Crystal; Space group; Case; Functional; Remark; Result; experiment
ordered WGe0.5Si1.5; Cmmm, #65; vanadium on the W site (next to 10 Si), sublattice concentration 1/8; DFT (r2SCAN); -; density of states within about 0.4 eV of the Fermi level 0.183 states/eV per atom; -
Heusler GeLiPd2(110) slab; Fm-3m, #225; 6.4-Å-thick slab; DFT (PBEsol); -; density of states within about 0.2 eV of the Fermi level 0.454 states/eV per atom; -
rubidium silver iodide (RbAg2I3); Cmcm, #63; -; PET-OMAD-S (machine-learned potential); -; bulk modulus 11 GPa; -
PbSe; -; (110) film, about 13 Å thick; DFT-LDA; -; electron affinity 4.19 eV; -
Sn5GeSi4; Cm; -; DFT (r2SCAN); -; density of states within about 0.4 eV of the Fermi level 0.151 states/eV per atom; -
NiAs-type TiAs; P63/mmc; (11-20) surface, 3.6 Å film; DFT-LDA; -; work function 4.91 eV; -
Mg3ZnO4; P4/mmm; (110) surface, 8.5 Å film; rigid-ion Morse (force field); -; surface energy 1.08 J/m²; -
ordered Si0.5Ge0.5(0001) slab; R-3m, #166; film thickness: 6.4 Å, termination: H; WC; doubtful: it includes the strain energy of another functional's geometry; surface energy relative to the bulk and H2 molecules 0.200 J/m²; -
tungsten palladium silicide (WPdSi); Pnma, #62; (010)-oriented surface, 3.6-Å-thick slab; DFT (PBE); -; "mean distance to the nearest neighbour 2.423 Å; distance between the film's outermost nuclei 2.759 Å; shortest distance between two atoms 2.383 Å"; -
corundum-type O3Rh2; -; -; HSE06@PBE; -; calculated smallest direct gap 2.179 eV; O3Rh2 (III, Pbca): band gap 1.2 eV
ordered Hf0.5Zr0.5N(110) slab; P4/mmm, #123; 4.6-Å-thick slab; DFT (PBE); -; "mean distance to the nearest neighbour 2.219 Å; distance between the film's outermost nuclei 2.380 Å; shortest distance between two atoms 2.182 Å"; -
molybdenum indium selenide (Mo3InSe3); P6_3/m, #176; -; hybrid DFT (HSE06); -; calculated band gap 0.00 eV; band gap 0 eV (a metal, no gap)